ZrNi2Si2 in I4/mmm, +2% biaxial strain in the (100) plane, other dimensions held by HSE12 → electronic DOS in a window of about ±0.2 eV centered on the Fermi energy 0.328 states/eV per atom, strain-induced change in total energy 14.23 meV/atom, ⟨σ∥⟩ (tension positive) 8.033 GPa
Mg2PdAl in P4/mmm, -3.6% uniaxial strain along [100], other dimensions held by LAK → electronic DOS in a window of about ±0.2 eV centered on the Fermi energy 0.310 states/eV per atom, ⟨vF⟩ 9.539 10⁵ m/s, strain-induced change in total energy 6.523 meV/atom, tension-positive uniaxial stress -3.393 GPa
InBi2Se4 in R-3m by r2SCAN → electronic DOS in a window of about ±0.2 eV centered on the Fermi energy 0.623 states/eV per atom
V2Fe3Sn3 in Pmmm, on the lattice of Mn2Fe3Sn3 by PBEsol → electronic DOS in a window of about ±0.2 eV centered on the Fermi energy 1.069 states/eV per atom, spin polarisation of the electronic states near the Fermi level -5.96 %, largest atomic spin magnetic moment 2.057 Bohr magnetons
Fe5B2 in Cmmm by rVV10 → electronic DOS in a window of about ±0.2 eV centered on the Fermi energy 0.628 states/eV per atom, spin polarisation of the electronic states near the Fermi level -7.44 %, largest atomic spin magnetic moment 2.441 Bohr magnetons, spin-orbit-induced magnetic anisotropy energy (positive for an easy axis) -0.063 meV/atom, magnetocrystalline anisotropy constant K (K > 0 for an easy axis) -1.041 MJ/m³, orbital magnetic moment μL of the most magnetic species 0.029 Bohr magnetons
FeNi5As in P4/mmm by PBEsol → electronic DOS in a window of about ±0.2 eV centered on the Fermi energy 0.506 states/eV per atom, spin polarisation of the electronic states near the Fermi level -18.65 %, largest atomic spin magnetic moment 2.998 Bohr magnetons, spin-orbit-induced magnetic anisotropy energy (positive for an easy axis) -0.016 meV/atom, magnetocrystalline anisotropy constant K (K > 0 for an easy axis) -0.215 MJ/m³, orbital magnetic moment μL of the most magnetic species 0.055 Bohr magnetons
Rh3Zn2Sb in P-3m1, -2.4% uniaxial strain along [11-20], other dimensions held by mBEEF → electronic DOS in a window of about ±0.2 eV centered on the Fermi energy 0.483 states/eV per atom
MnB2 in P6/mmm, on the lattice of NbB2 by PBEsol → electronic DOS in a window of about ±0.2 eV centered on the Fermi energy 0.543 states/eV per atom, ⟨vF⟩ 2.936 10⁵ m/s, spin polarisation of the electronic states near the Fermi level 38.52 %, shear modulus (VRH average) 55.80 GPa, polycrystalline Young's modulus (Hill) 119.5 GPa, C11 306.4 GPa
RuPtP in F-43m, +1% biaxial strain in the (110) plane, other dimensions held by MGGAC → electronic DOS in a window of about ±0.2 eV centered on the Fermi energy 0.335 states/eV per atom, ⟨vF⟩ 8.607 10⁵ m/s
Ta2NiSi2 in P4/mbm by revTPSS → electronic DOS in a window of about ±0.2 eV centered on the Fermi energy 0.554 states/eV per atom
MgSc2Fe in P4/mmm, +1% biaxial strain in the (001) plane by revTPSS → electronic DOS in a window of about ±0.2 eV centered on the Fermi energy 0.416 states/eV per atom, strain-induced change in total energy 1.398 meV/atom, ⟨σ∥⟩ (tension positive) 1.505 GPa
MnCuZn6 in P4/mmm, +3% biaxial strain in the (001) plane by LDA → electronic DOS in a window of about ±0.2 eV centered on the Fermi energy 0.335 states/eV per atom, spin polarisation of the electronic states near the Fermi level -16.70 %, largest atomic spin magnetic moment 2.752 Bohr magnetons
HfTaSi in P-62m, on the lattice of HfMoSi by r2SCAN → electronic DOS in a window of about ±0.2 eV centered on the Fermi energy 0.844 states/eV per atom
Cu2Ni3Sn2 in C2/m, at 6 GPa by TM → electronic DOS in a window of about ±0.2 eV centered on the Fermi energy 0.573 states/eV per atom
BaYb2NiO5 in Immm, +0.75% uniaxial strain along [001] by PBEsol+SOC (remark: 4f moments left out) → electronic DOS in a window of about ±0.2 eV centered on the Fermi energy 0.334 states/eV per atom, largest atomic spin magnetic moment 1.120 Bohr magnetons, magnitude of the largest atomic orbital magnetic moment 0.107 Bohr magnetons
Hf3Ta3Si4 in Amm2, on the lattice of Ti3Ta3Si4 by LAK → electronic DOS in a window of about ±0.2 eV centered on the Fermi energy 0.244 states/eV per atom
TiPt2Al5 in I4/mmm, +2.4% uniaxial strain along [100], other dimensions held by r2SCAN+SOC → electronic DOS in a window of about ±0.2 eV centered on the Fermi energy 0.288 states/eV per atom
VRu8 in I4/mmm by PBEsol → electronic DOS in a window of about ±0.2 eV centered on the Fermi energy 1.169 states/eV per atom, shear modulus (VRH average) 168.2 GPa, polycrystalline Young's modulus (Hill) 430.1 GPa, C11 580.3 GPa, C12 144.4 GPa, C13 245.2 GPa
Nb2CrMo in P4/mmm by r2SCAN+rVV10 → electronic DOS in a window of about ±0.2 eV centered on the Fermi energy 0.745 states/eV per atom, ⟨vF⟩ 6.234 10⁵ m/s
NaBa2PtO6 in P4/mmm by v2-sregTM → electronic DOS in a window of about ±0.2 eV centered on the Fermi energy 1.232 states/eV per atom
TiTaRe3 in Fmm2 by PBEsol → electronic DOS in a window of about ±0.2 eV centered on the Fermi energy 0.623 states/eV per atom
Ti4VIn3 in I4/mmm by r2SCAN+SOC → electronic DOS in a window of about ±0.2 eV centered on the Fermi energy 0.573 states/eV per atom
SrMn2Te3 in P-3m1 by LDA (remark: not the ground state) → electronic DOS in a window of about ±0.2 eV centered on the Fermi energy 0.320 states/eV per atom, spin polarisation of the electronic states near the Fermi level 19.36 %, largest atomic spin magnetic moment 4.154 Bohr magnetons
Ga2Bi2Te5 in P-3m1 by HSE06 → electronic DOS in a window of about ±0.2 eV centered on the Fermi energy 0.271 states/eV per atom
CeIrAl4Ga2 in P4/mmm, +2.25% shear strain between [110] and [001] by PBEsol → electronic DOS in a window of about ±0.2 eV centered on the Fermi energy 0.905 states/eV per atom, strain-induced change in total energy 1.918 meV/atom, σ_shear 1.518 GPa
CoCu5Al4 in P3m1 by r2SCAN+rVV10 → electronic DOS in a window of about ±0.2 eV centered on the Fermi energy 0.376 states/eV per atom, spin polarisation of the electronic states near the Fermi level -23.95 %, largest atomic spin magnetic moment 2.043 Bohr magnetons
BaCoGa6 in P4/mmm, at 15 GPa by MS-PBEl → electronic DOS in a window of about ±0.2 eV centered on the Fermi energy 0.393 states/eV per atom
Mn2AlB2 MAB phase by PBEsol → electronic DOS in a window of about ±0.2 eV centered on the Fermi energy 0.536 states/eV per atom, spin polarisation of the electronic states near the Fermi level 20.19 %, largest atomic spin magnetic moment 0.358 Bohr magnetons [lab value: ordered moment 0.71 μB (for Mn, 1.6 K, neutron powder diffraction)]
Zr5Mo in Cmmm, at 16 GPa by TASK → electronic DOS in a window of about ±0.2 eV centered on the Fermi energy 1.031 states/eV per atom
AgPbSeBr in P4/nmm by r2SCAN+rVV10 → electronic DOS in a window of about ±0.2 eV centered on the Fermi energy 0.163 states/eV per atom
KNi2S2 in I4/mmm by vdW-DF-cx → electronic DOS in a window of about ±0.2 eV centered on the Fermi energy 1.157 states/eV per atom
Co3CuAl4 in P2/m by r2SCAN → electronic DOS in a window of about ±0.2 eV centered on the Fermi energy 0.498 states/eV per atom